YCuOS [P4/nmm, #129] by HSE06 hybrid DFT -> atomic volume 15.2 Å³ per atom
V₆Au₃C₄ (vanadium gold carbide) [P3̄1m, #162] by r2SCAN meta-GGA -> atomic volume 11.8 Å³ per atom
V₂W₁₃MoSnAs [I4mm, #107] by r2SCAN meta-GGA -> atomic volume 16.2 Å³ per atom
sodium antimonate (NaSbO₃) [C2/m, #12], spin-unpolarized by r2SCAN meta-GGA -> atomic volume 13.6 Å³ per atom; vs experiment: NaSbO3 (R-3): volume 12.92 Å³/atom (diffraction)
AgNb₂O₆ (silver niobium oxide) [P2₁/c, #14] by r2SCAN meta-GGA -> atomic volume 12.6 Å³ per atom
barium ruthenate (BaRuO₃) [P6̄m2, #187] by r2SCAN meta-GGA -> atomic volume 14.5 Å³ per atom; vs experiment: BaRuO3 (R-3m): volume 13.78 Å³/atom (diffraction)
RhB [P63/mmc] by r2SCAN+rVV10 -> atomic volume 10.0 Å³ per atom
Cu₂SiS₃ [Imm2, #44] by r2SCAN meta-GGA -> atomic volume 17.4 Å³ per atom
TiO(SeO₃) [Pnma, #62] by r2SCAN+D4 -> atomic volume 13.3 Å³ per atom
CaRh₂B₂ (calcium rhodium boride) [Fddd, #70] by r2SCAN+rVV10 -> atomic volume 14.3 Å³ per atom; vs experiment: volume 14.29 Å³/atom (diffraction)
YAl₄C₃N [C2/m, #12] by r2SCAN meta-GGA -> atomic volume 12.1 Å³ per atom
Sc₅Hf₂B₁₃ (scandium hafnium boride) [Pm, #6] by r2SCAN meta-GGA -> atomic volume 10.6 Å³ per atom